Na2S in P6_3mc, #186 / r²SCAN+rVV10 / ΔHf -1.19 eV atom⁻¹ [observed: Na2S (cubic, Fm-3m): formation enthalpy = -372 kJ/mol (298 K)]
NbKO3 in R-3, #148 / HSE06 / ΔHf -2.60 eV atom⁻¹ [observed: NbKO3 (orthorhombic perovskite, Amm2): formation enthalpy = -1336 kJ/mol (powder, 298 K, oxide melt solution calorimetry with thermochemical cycle)]
TiK3RbS4 in R3m, #160 / HSE06 / ΔHf -1.41 eV atom⁻¹
CuI3 in Cm / r²SCAN+rVV10 / ΔHf -0.06 eV atom⁻¹
Rh2CaP2 in I4/mmm, #139 / PBEsol / ΔHf -1.05 eV atom⁻¹
SnCdNa2 in P6_3/mmc, #194 / rev-vdW-DF2 / ΔHf -0.22 eV atom⁻¹
Ge2As2Te5 in P-3m1 / optB86b-vdW / ΔHf -0.04 eV atom⁻¹
Cu2La in P6/mmm, #191 / r²SCAN / ΔHf -0.20 eV atom⁻¹